Q: What does DFT (r2SCAN) give for post-perovskite sodium zinc fluoride?
A: The formation energy is -2.8 eV per atom.
As measured, NaZnF3 (Pnma) has a formation enthalpy of -1341 kJ/mol (powder, 298 K, quantitative DTA of the reaction NaF + ZnF2).